First-principles data

Ge2CSn3Si2 in Cm, #8
functional: GFN1-xTB (tight binding)
volume: 22.0 A^3/atom

SrGe2O5 in P-1, #2
functional: DFT (r2SCAN)
volume: 12.0 A^3/atom

inverse perovskite Ba3PbO
functional: DFT-PBEsol
volume: 32.0 A^3/atom
lab value: volume = 32.54 Å³/atom (diffraction)

Sc2ZrTi3Nb2C8 in C2/m, #12
functional: hybrid DFT (HSE06)
volume: 11.1 A^3/atom

Cd3Se2Te in Imm2, #44
functional: hybrid DFT (HSE06)
volume: 31.0 A^3/atom

Zr2I4BrCl in Pm
functional: rev-vdW-DF2
volume: 35.3 A^3/atom

SbTaO4 in Cmc21
functional: MS0
volume: 14.0 A^3/atom
lab value: SbTaO4 (Pnna): volume = 13.37 Å³/atom (diffraction)

HfGa2-type TiAl2
functional: MACE-MPA-0 (machine-learned potential)
volume: 15.8 A^3/atom
lab value: TiAl2 (Cmmm): volume = 16.09 Å³/atom (diffraction)

Sr5CaO6 in C2/m, #12
functional: MACE-MPA-0 (machine-learned potential)
volume: 17.0 A^3/atom

LiVF6 in C2/m
functional: DFT (r2SCAN)
volume: 12.6 A^3/atom

Zr3Ni4As2Sb2 in I-42m
functional: GAM
volume: 19.1 A^3/atom

Ba3ScO in Pm-3m, #221
functional: DFT-PBEsol
volume: 33.0 A^3/atom

Cu3AgIn4Te8 in R3m, #160
functional: DFT (r2SCAN)
volume: 31.2 A^3/atom

InAl3AsSb3 in Cm, #8
functional: DFT-PBEsol
volume: 28.7 A^3/atom

UMoC2 in Pnma
functional: DFT (r2SCAN)
volume: 12.5 A^3/atom
lab value: volume = 12.54 Å³/atom (diffraction)

Al3PAs2 in Imm2
functional: DFT (r2SCAN)
volume: 22.0 A^3/atom

Zr3RhCu2Al3 in P-62m, #189
functional: MACE-MPA-0 (machine-learned potential)
volume: 17.2 A^3/atom

SnGeO4 in I41md, #109
functional: optB88-vdW
volume: 11.5 A^3/atom

rock-salt CaSe in Fm-3m
functional: hybrid DFT (HSE06)
volume: 26.2 A^3/atom

HfTiCu in I4mm, #107
functional: PET-OMat-S (machine-learned potential)
volume: 17.1 A^3/atom

ScMoO4F in C2/m, #12
functional: DFT (r2SCAN)
volume: 16.6 A^3/atom

Fe2Co2Pd4As3P in Fmm2, #42
functional: MACE-MPA-0 (machine-learned potential)
volume: 13.7 A^3/atom

Cs3KNiO4 in Cm
functional: PET-OMat-S (machine-learned potential)
volume: 24.6 A^3/atom

CsKCd2Sb2 in C2/m, #12
functional: PET-MAD-S 1.6 (machine-learned potential)
volume: 37.6 A^3/atom

Mg2Sc2Cu in I4/mmm, #139
functional: DFT (r2SCAN)
volume: 20.7 A^3/atom

InBi (indium bismuthide) in P4/nmm, #129
functional: DFT-PBEsol
volume: 29.3 A^3/atom
lab value: volume = 29.88 Å³/atom (diffraction)

Co2Pd3Ni2 in R3m, #160
functional: EAM (force field)
volume: 12.9 A^3/atom

YHfCu4 in P4/mmm, #123
functional: DFT (r2SCAN)
volume: 16.1 A^3/atom

La3RuIn in P63/mmc
functional: r2SCAN+rVV10
volume: 29.5 A^3/atom

Ca3AuIn3Si2 in P-62m, #189
functional: DFT-PBEsol
volume: 22.4 A^3/atom

Hg4CdSe4Te in Imm2, #44
functional: PET-MAD-S 1.6+D3(BJ) (machine-learned potential)
volume: 30.2 A^3/atom

CdAl4Sb4S in R3m, #160
functional: DFT (r2SCAN)
volume: 28.7 A^3/atom